At the PET-OMAD-S (machine-learned potential) level, YGa3 (Pm-3m) shows a V/N of 19 A^3/atom.
According to PBEsol, ordered MgPt₂Al₁.₅Ga₀.₅ (#25) has a V/N of 17 A^3/atom.
At the PBEsol level, Pd₂Si (dipalladium silicide) (#129) shows a V/N of 14 A^3/atom. Measurements on Pd2Si (P-62m) find a volume of 13.94 Å³/atom (diffraction).
At the r2SCAN level, PtCu₂ (#164) shows a V/N of 13 A^3/atom.
At the PET-OMat-S (machine-learned potential) level, Cs₂YbCl₄ (#139) shows a V/N of 35 A^3/atom.
At the HSE06 level, LuBiO₃ (#161) shows a V/N of 16 A^3/atom.
According to SevenNet-l3i5 (machine-learned potential), ZrTiNi2Si2 (Amm2) (remark: doubtful: it relaxed to a cell whose proportions differ from the given one's by over 8%) has a V/N of 15 A^3/atom.
According to r2SCAN+D3(BJ), TaMoS₄ (#7) has a V/N of 19 A^3/atom.
According to r2SCAN, SrAgCu (I-4m2) has a V/N of 25 A^3/atom.
At the r2SCAN level, Ti3In (Cmcm) shows a V/N of 18 A^3/atom.
According to r2SCAN, TiTa₂Ge₆ (#21) has a V/N of 16 A^3/atom.
At the r2SCAN+D3(BJ)-ATM level, KAg₂VO₄ (#121) shows a V/N of 15 A^3/atom.
According to r2SCAN, Ta₄GaSe₄S₄ (#216) has a V/N of 21 A^3/atom.
At the HSE06 level, AlB2-type YB2 (P6/mmm) shows a V/N of 12 A^3/atom. As measured, YB2 (P6/mmm) has a volume of 12.12 Å³/atom (diffraction).
According to r2SCAN-L, Ti5W (Cmmm) has a V/N of 17 A^3/atom.
According to LDA, hexagonal-diamond germanium (#194) has a V/N of 23 A^3/atom. As measured, Ge (Fd-3m) has a volume of 22.64 Å³/atom (298 K, diffraction).
According to r2SCAN+rVV10, MnTeMoO6 (P21212) (remark: not the ground state) has a V/N of 13 A^3/atom.
At the r2SCAN+D3(BJ) level, TiBrCl (#8) shows a V/N of 21 A^3/atom.
At the PBEsol level, Y5InAl4 (P4/mmm) shows a V/N of 23 A^3/atom.
At the PBEsol level, NaAuBr₂ (#166) shows a V/N of 33 A^3/atom.
According to PBEsol, Ti₂V₂ZnAlC₂ (#44) has a V/N of 12 A^3/atom.
According to PBEsol, Y5TaNbO12 (C2) has a V/N of 13 A^3/atom.
At the PBEsol+D3(BJ) level, LaAuAsH (P3m1) shows a V/N of 17 A^3/atom.
At the PBEsol level, Y2SeSTe (Imm2) shows a V/N of 30 A^3/atom.